DFT results

Formula  Space group  Case  Functional  Result  experimental value
Ca2Mn3O8  C2/m  transition: Curie  r2SCAN+U fit to orders, mean field  mean-field T_C from exchange constants fitted to the energies of magnetic configurations 32 K  -
Cr2CH2  P-3m1  -  r2SCAN+rVV10  net magnetic moment μ 0.07 Bohr magnetons per atom  -
K2CuInP2  Ibam  -  HSE06  calculated direct gap E_g^dir 1.09 eV  -
CrTiO4  I4_1md  -  GGA-PBE  volume per atom 10.1 Å³ per atom  -
NaFe4Nb3O12  P1  -  r2SCAN+U  volume per atom 12.8 Å³ per atom  -
Cd(OH)Cl·2H2O  P1  -  r2SCAN+rVV10  net magnetic moment μ 0.00 Bohr magnetons per atom  -
AlSi2N3H2  Cmc21  -  GGA-PBE  density 2.08 g/cm3; signed distance to the hull of all other phases (positive above) 88 meV per atom; cohesion energy 4.84 eV per atom  -
LiLuIn2  Fm-3m  -  GGA-PBE  net magnetic moment μ 0.00 Bohr magnetons per atom  -
hexagonal La2O2S  P-3m1  -  r²SCAN  ΔE_f -3.46 eV per atom  formation enthalpy = -1724 kJ/mol (powder, average of compiled experimental values)
Ti3TaC4  C2/m  -  r²SCAN  density 7.44 g/cm3; signed distance to the hull of all other phases (positive above) 2 meV per atom; cohesion energy 7.52 eV per atom; density of states at the Fermi level 0.22 per eV per atom  -
Sr8Ca2O9  R-3m  -  r²SCAN  density 4.52 g/cm3; signed distance to the hull of all other phases (positive above) 56 meV per atom; cohesion energy 5.13 eV per atom; density of states at the Fermi level 0.10 per eV per atom  -
La4Pt2CdAs3  P3m1  -  r²SCAN  ΔE_f -1.36 eV per atom  -